| crystal | space group | system | theory | remark | result | lab value |
|---|---|---|---|---|---|---|
| HgSiN2 | R3m | - | PET-OMAD-S (machine-learned potential) | - | E_f 0.06 eV atom⁻¹ | - |
| wurtzite Si₀.₅Ge₀.₅ | P6₃mc, No. 186 | P = 2 GPa | DFT-r2SCAN | - | computed minimum direct band gap 0.854 eV | - |
| Pb2HfTiO6 | P4/mmm | - | DFT-PBE | - | volume 13.5 A^3/atom | - |
| Pb₂CaI₆ | P3m1, No. 156 | (0001) in-plane biaxial strain of +1.5% | PBE+D3(BJ) | - | computed minimum direct band gap 2.288 eV | - |
| hafnium disulfide | - | sheet | PET-OMAD-S (machine-learned potential) | - | wavenumber of the lowest-lying optical phonon at the Brillouin zone centre (negative if imaginary) 137.2 cm-1 | - |
| Na₄FeO₃ | Cc, No. 9 | - | DFT-r2SCAN | - | largest on-site spin moment 3.550 μB | - |
| Y₂Ni₂SiTe | R3m, No. 160 | (0001) in-plane biaxial strain of -1% | DFT (LDA) | - | volume 18.7 A^3/atom | - |
| ordered Hf₀.₅Ti₀.₅O₂ | I4̄m2, No. 119 | - | revPBE | - | volume 13.3 A^3/atom | - |
| CsRbI2 | P4/mmm | - | PBE+D3(BJ) | - | elastic tensor component C33 26.74 GPa; elastic tensor component C44 6.52 GPa; ν_H 0.243; aggregate compressional wave velocity V_P 2.323 km s⁻¹; aggregate shear-wave velocity V_S 1.353 km s⁻¹; θ_D from elastic constants 125.1 K | - |
| NbWReS₆ | - | sheet | DFT-PBEsol | - | electron affinity 4.48 eV | - |
| SnSi4Ge5 | R3m | -3% biaxial strain in the (0001) plane, other dimensions held | GFN1-xTB (tight binding) | - | computed bandgap energy 0.00 eV | - |
| gamma-molybdenum monocarbide | - | - | DFT-PBE | - | mean density of states in a window of roughly ±0.2 eV centred on E_F 0.217 states/eV per atom; average Fermi velocity 5.512 10⁵ m/s | - |
| A15 Mo₃Ga | - | P = 1.5 GPa | PET-OMAD-S (machine-learned potential) | - | volume 14.7 A^3/atom | Mo3Ga (Pm-3n) at ambient pressure: volume = 15.05 Å³/atom (2 K, diffraction) |
| ordered AlP₀.₅As₀.₅ | P3m1, No. 156 | (0001) in-plane biaxial strain of +2.4% | PBEsol+D3(BJ) | - | computed bandgap energy 1.48 eV | - |
| ordered Sn₀.₁₂₅Si₀.₃₇₅Ge₀.₅ | Pmm2, No. 25 | +2% (001) biaxial strain, out-of-plane dimension fixed | PBE0@PBE | doubtful: the step to a band edge, which was taken from another method's bands, may not hold here | computed bandgap energy 1.24 eV | - |
| CuGa₅Se₈ | P4̄2m, No. 111 | -3.6% uniaxial strain parallel to [110] | DFT (LDA) | - | E_strained − E_unstrained 8.885 meV/atom; uniaxial normal stress (compression negative) -3.608 GPa | - |